First-principles data

| Formula | Space group | System | experimental value | Theory | Result |
|---|---|---|---|---|---|
| SrZrNSF | Amm2, #38 | - | - | DFT-HSE06 | calculated minimum vertical gap between the valence and conduction bands 2.53 eV; calculated E$_g$^SOC 2.52 eV |
| CaSc2O4 | Pnma | - | - | DFT-HSE06 | calculated minimum vertical gap between the valence and conduction bands 5.22 eV |
| Sr4BiO7 | P21 | - | - | DFT-HSE06 | calculated minimum vertical gap between the valence and conduction bands 2.40 eV |
| C4H2O2N4Se9 | C2 | - | - | HSE06+D3 | calculated minimum vertical gap between the valence and conduction bands 2.79 eV; ρ$_{calc}$ 3.50 g/cm^3; decomposition energy ΔE$_d$ (compound minus competing phases) 480 meV/atom |
| SrInRhO4 | Pmn21 | - | - | DFT-r2SCAN | calculated minimum vertical gap between the valence and conduction bands 1.49 eV |
| FeP$_3$N$_6$ | Fdd2, #43 | - | - | r2SCAN+rVV10 | calculated minimum vertical gap between the valence and conduction bands 1.14 eV |
| MgZnTe$_2$ | P$\bar{4}$m2, #115 | - | - | DFT-HSE06 | calculated minimum vertical gap between the valence and conduction bands 2.47 eV; ρ$_{calc}$ 4.57 g/cm^3; decomposition energy ΔE$_d$ (compound minus competing phases) 16 meV/atom |
| RuTaO$_5$ | Pbam, #55 | - | - | DFT-HSE06 | calculated minimum vertical gap between the valence and conduction bands 1.55 eV |
| vanadium monoxide | Pmmn, #59 | - | VO (rock-salt, Fm-3m): density 5.758 g/cm³ (287 K) | DFT-HSE06 | calculated minimum vertical gap between the valence and conduction bands 3.59 eV; ρ$_{calc}$ 5.64 g/cm^3 |
| Ge$_2$V$_3$S$_6$ | R$\bar{3}$, #148 | - | - | DFT-HSE06 | calculated minimum vertical gap between the valence and conduction bands 2.45 eV |
| defect stannite zinc gallium selenide | - | - | band gap 2.32 eV (defective stannite, single crystal, 298 K, optical absorption) | DFT-HSE06 | calculated minimum vertical gap between the valence and conduction bands 2.13 eV |
| Ca2Si | Fm-3m | - | Ca2Si (Pnma): band gap 0.9 eV (298 K), density 2.12 g/cm³ (X-ray density) | HSEsol | calculated minimum vertical gap between the valence and conduction bands 1.00 eV; ρ$_{calc}$ 1.99 g/cm^3 |
| Cu$_3$MoO$_6$ | P$\bar{1}$, #2 | - | - | DFT-r2SCAN | calculated minimum vertical gap between the valence and conduction bands 0.27 eV |
| Ga$_2$TiS$_5$ | P2$_1$/c, #14 | - | - | r2SCAN+rVV10 | calculated minimum vertical gap between the valence and conduction bands 1.37 eV |
| ScAlTiO$_5$ | Cc, #9 | - | - | DFT-r2SCAN | calculated minimum vertical gap between the valence and conduction bands 3.61 eV |
| HfP2Se6 | P42/m | - | - | r2SCAN+rVV10 | calculated minimum vertical gap between the valence and conduction bands 1.58 eV |
| NaTi(HF$_2$)F$_4$ | P$\bar{1}$, #2 | - | - | DFT-HSE06 | calculated minimum vertical gap between the valence and conduction bands 6.67 eV |
| CsCuHfS$_3$ | P2$_1$/m, #11 | - | CsCuHfS3 (Cmcm): band gap 1.7 eV (powder, diffuse reflectance) | DFT-HSE06 | calculated minimum vertical gap between the valence and conduction bands 1.52 eV; calculated E$_g$^SOC 1.48 eV |
| Bi$_3$S$_5$ | P$\bar{1}$, #2 | - | - | r2SCAN+rVV10 | calculated minimum vertical gap between the valence and conduction bands 1.54 eV |
| spinel Ti$_2$SiN$_4$ | - | - | - | DFT-HSE06 | calculated minimum vertical gap between the valence and conduction bands 0.22 eV |
| nickel ferrite | Cm, #8 | - | - | r2SCAN+U | calculated minimum vertical gap between the valence and conduction bands 1.65 eV |
| SrCaSc$_2$O$_5$ | P2$_1$/m, #11 | treated as non-magnetic | - | DFT-r2SCAN | calculated minimum vertical gap between the valence and conduction bands 3.03 eV |
| NaLiPdSe$_2$ | Cmc2$_1$, #36 | - | - | DFT-HSE06 | calculated minimum vertical gap between the valence and conduction bands 2.08 eV |
| LiB$_2$C$_5$N | Imm2, #44 | - | - | DFT-HSE06 | calculated minimum vertical gap between the valence and conduction bands 1.73 eV |